When MgAl2O4 (magnesium aluminium oxide) (space group Cmcm) (-0.5% strain applied along the [001] axis) is calculated with GGA-PBEsol (remark: without LO-TO splitting), the highest Γ-point phonon frequency is 793 1/cm. Experimentally, unstrained MgAl2O4 (cubic spinel, Fd-3m) has a highest zone-centre phonon of 768 cm⁻¹ (single crystal, confocal Raman). When Zn2Pb3Te5 (space group I-4m2) (on the lattice of Zn2Hg3Te5) is calculated with r²SCAN, the ⟨dNN⟩ is 2.698 Å and the average distance from the Pb site to its 4 nearest neighbors is 2.940 Å. We ran PET-MAD-S 1.6 (machine-learned potential) on ScRhAu2 (space group P4/mmm) (-3% uniaxial strain along [110]) and found that its E_strained − E_unstrained is 5.526 meV/atom and its axial stress under uniaxial loading (tensile positive) is -4.002 GPa. When AlBaGaSe4 (space group P4/nbm) is calculated with rVV10, the atomic volume is 30 A^3/atom. We ran GGA-PBEsol on BaMgSrTe3 (space group Cmcm) and found that its hole effective mass (harmonic mean over directions) is 0.437 m₀. When Al2Pt2RhRu (space group P-4m2) is calculated with PET-MAD-S 1.6 (machine-learned potential), the ΔEf is -0.2 eV atom⁻¹. When GaInN3Sc (space group P3m1) (at 12 gigapascals) is calculated with WC, the atomic volume is 11 A^3/atom. When B2CdGeO6 (space group R-3) is calculated with HSE, the ΔEf is -2.0 eV atom⁻¹.